Calculated properties

When FeB-type hafnium monosilicide is calculated with GGA-PBE, the density of states N(E) averaged over approximately EF ± 0.4 eV is 0.285 states/eV per atom. When Mg4SiGe (P4/mmm) is calculated with r2SCAN+D3(BJ), the atomic volume is 20.9 Å^3/atom. When tetragonal ordered Ga0.5Al0.5P0.25Sb0.75 (P-4m2) (lattice fixed to that of Ga2Al2AsSb3) is calculated with GGA-PBEsol (remark: without LO-TO splitting), the highest Γ-point phonon frequency is 340 cm-1. When perovskite barium stannate is calculated with GGA-PBE, the atomic volume is 14.8 Å^3/atom. When it is measured, the volume is 13.87 Å³/atom (diffraction). We ran r2SCAN meta-GGA on a sheet of HfZrSe6 (+2% biaxial strain in its plane) (remark: doubtful) and found that its electron affinity (EA) is 4.88 eV. When rhombohedral ordered Mg0.125Zn0.125Hg0.75Se0.125S0.125Te0.75 (R3m) ((0001) in-plane biaxial strain of -0.75%) is calculated with GGA-PBEsol, the energy difference ΔE with respect to the unstrained lattice is 0.840 meV/atom and the mean in-plane normal stress in the tension-positive convention is -0.564 GPa. When a 2D sheet of HfSTe (+2.25% in-plane biaxial strain) is calculated with GGA-PBE, the lowest optical phonon frequency at Γ (imaginary shown as negative) is 73.99 cm-1. We ran r2SCAN meta-GGA on Hg4SSe3 (P3m1) (+2.4% biaxial strain in the (0001) plane, other dimensions held) and found that its mean nearest-neighbour distance is 2.681 Å, its smallest first-neighbour distance of mercury is 2.611 Å and its distance from Hg to its farthest first-shell neighbor is 2.729 Å. When LaCu2 (P6/mmm) (at 3 GPa) is calculated with r2SCAN meta-GGA, the computed band-gap energy is 0.00 eV. We ran GGA-PBEsol on a 2D sheet of MoVS4 (molybdenum vanadium sulfide) (uniaxially strained in-plane by -1.6%, normal to a shortest lattice vector) and found that its a-axis lattice constant is 3.150 Å, its unit-cell parameter b is 5.358 Å, its mean nearest-neighbour distance is 2.338 Å, its thickness between the outermost atoms is 3.078 Å, its smallest first-neighbour distance of molybdenum is 2.368 Å and its distance from Mo to its farthest first-shell neighbor is 2.384 Å. When trigonal Rb4SnPtBr12 (rubidium tin platinum bromide) (P-3m1) is calculated with GGA-PBEsol (remark: doubtful), the directional harmonic mean hole mass ⟨1/mh*⟩⁻¹ is 1.530 mₑ. We ran EAM (force field) on orthorhombic Fe3Co intermetallic (Cmmm) and found that its atomic volume is 11.5 Å^3/atom. When trigonal NbMoSe3Te (P3m1) ((0001) in-plane biaxial strain of +2%) is calculated with r2SCAN+D3(BJ), the computed band-gap energy is 0.00 eV. When monoclinic InGaAlAs3 (indium gallium aluminum arsenide) (Cm) is calculated with GFN1-xTB (tight binding), the Voigt–Reuss–Hill shear modulus is 19.50 GPa and the VRH-averaged elastic modulus E is 52.78 GPa. When monoclinic ordered Hf0.5Zr0.5NbO4 (Pm) (-1.5% [001] uniaxial strain) is calculated with MACE-MPA-0 (machine-learned potential), the energy difference ΔE with respect to the unstrained lattice is 0.738 meV/atom and the applied uniaxial stress (σ > 0 for tension) is -1.373 GPa. When rhombohedral HfAu3 intermetallic (R-3m) is calculated with r2SCAN+rVV10, the atomic volume is 18.1 Å^3/atom. We ran GGA-PBEsol on α-magnesium bismuthide (P-3m1) and found that its formation energy is -0.25 eV/atom. When it is measured, the formation enthalpy is -36.5 kcal/mol, or -0.317 eV/atom. We ran PBE0 on monoclinic Ag2Cu2TeO6 (C2/m) (lattice fixed to that of Na2Cu2TeO6) and found that its net magnetic moment μ is 0.00 μB/atom. We ran GGA-PBEsol on tetragonal VCr2O6 (vanadium chromium oxide) (P-421m) and found that its density ρ is 4.891 g/cm³, its mean nearest-neighbour distance is 1.871 Å, its a-axis lattice constant is 4.453 Å and its cell parameter along the c axis is 8.594 Å. When tetragonal ordered Ba0.5Ca0.5HfO3 (P4/mmm) (under 3 GPa) is calculated with PET-OMAD-S (machine-learned potential), the atomic volume is 13.6 Å^3/atom. We ran SevenNet-l3i5 (machine-learned potential) on Ge7Sn (P3m1) (-3% biaxial strain in the (0001) plane) and found that its atomic volume is 24.3 Å^3/atom. We ran vdW-DF-C09 on trigonal WPtSe4 (tungsten platinum selenide) (P3m1) and found that its formation energy is -0.25 eV/atom. We ran MACE-MPA-0 (machine-learned potential) on SnSi3Ge4 (P-43m) (-1% biaxial strain in the (001) plane) (remark: without LO-TO splitting) and found that its highest Γ-point phonon frequency is 308 cm-1. When cubic AuAlGa intermetallic (F-43m) is calculated with DFT-LDA, the K0 is 115 GPa. We ran BLYP on tetragonal ordered Hf0.5Zr0.5O2 (P-4m2) and found that its formation energy is -3.61 eV/atom. We ran WC on tetragonal ordered Ga0.5Al0.5Sb (P-4m2) (+3% [110] uniaxial strain) and found that its lowest optical phonon frequency at Γ (imaginary shown as negative) is 55.86 cm-1. We ran vdW-DF-cx on indium nitride (+3% [0001] uniaxial strain) and found that its lowest optical phonon frequency at Γ (imaginary shown as negative) is 79.81 cm-1. We ran HSE06@PBE on rhombohedral ordered In0.5Ga0.5S (R3m) (lattice fixed to that of InGaSe2) and found that its computed band-gap energy is 1.01 eV. We ran PBE+D3(BJ) on hexagonal CsHgSb (cesium mercury antimonide) (P63/mmc) and found that its K0 is 25 GPa. When rhombohedral LiHg3O2 (lithium mercury oxide) (R-3m) is calculated with GGA-PBEsol, the computed band-gap energy is 0.00 eV. When a sheet of NbSnS2Se2 is calculated with rSCAN (remark: doubtful), the work function is 5.35 eV. We ran r2SCAN meta-GGA on orthorhombic HfNb3O8 (hafnium niobium oxide) (Pmmm) ((001) in-plane biaxial strain of +0.8%) and found that its a-axis lattice constant is 3.045 Å, its unit-cell parameter b is 6.920 Å, its cell parameter along the c axis is 6.913 Å, its density ρ is 6.672 g/cm³, its mean nearest-neighbour distance is 2.041 Å and its smallest first-neighbour distance of hafnium is 2.066 Å.